Computed values

crystal & space group & system & functional & computed smallest direct gap [eV] & expt. \\
\hline
rhombohedral LiSbTe₂ & R-3m & (11-20)-oriented surface, 8.5 Å thin film & LDA & 0.946 & - \\
rhombohedral ordered GaAs₀.₄Sb₀.₆ & R3m & (11-20)-oriented surface, 4.3 Å thin film & GGA-PBEsol & 1.510 & - \\
trigonal ZrOS & P3m1 & - & HSE06@PBE & 3.464 & - \\
orthorhombic Bi₄O₄Cl₃Br & Amm2 & sheet, 1-layer slab & PBE+D3 & 2.716 & - \\
monoclinic ZnTiAs₂S₈ & C2 & - & HSE06 & 1.273 & - \\
Janus SnSSe & P3m1 & sheet, 2 layers & PBE+D3 & 1.190 & - \\
Sb2S3 & P-3m1 & sheet, 1 layer & r2SCAN+D4 & 1.157 & bulk Sb2S3 (Pnma): smallest direct gap = 1.72 eV (single crystal, direct, optical absorption) \\
orthorhombic BN & Fmm2 & sheet, thickness of 3 layers & LDA & 4.028 & BN (hexagonal (layered), P63/mmc): smallest direct gap = 6.42 eV (film, 300 K, photocurrent excitation spectroscopy) \\
ilmenite-type LiNbO₃ & R-3 & - & GGA-PBEsol & 3.975 & LiNbO3 (R3c): smallest direct gap = 4.0 eV (single crystal, 298 K, direct transition) \\
CuPt-ordered In₀.₅Ga₀.₅As & - & (11-20)-oriented surface, 8.4 Å thin film & HSEsol & 1.511 & bulk In0.5Ga0.5As (alloy, F-43m): band gap = 0.75 eV \\
β-CuCl & - & (10-10)-oriented surface, 6.6 Å thin film & GGA-PBE & 1.180 & bulk CuCl (F-43m): band gap = 3.35 eV \\
WMoO6 & Pmn21 & sheet, 2 layers & GGA-PBE & 2.191 & - \\
stishovite (SiO₂) & P4₂/mnm & (110)-oriented surface, 12.0 Å thin film & HSE06@PBE & 5.886 & bulk SiO2 (P42/mnm): optical gap = 8.75 eV (single crystal, 290 K, optical absorption threshold) \\
tetragonal CaHBr & P4/nmm & - & HSE06@PBE & 5.316 & - \\
monoclinic PbSO₃ & P2₁/m & - & GGA-PBEsol & 3.260 & - \\
hexagonal CaFCl & P6₃/mmc & (11-20)-oriented surface, 9.8 Å thin film & PBE+D3(BJ) & 5.300 & - \\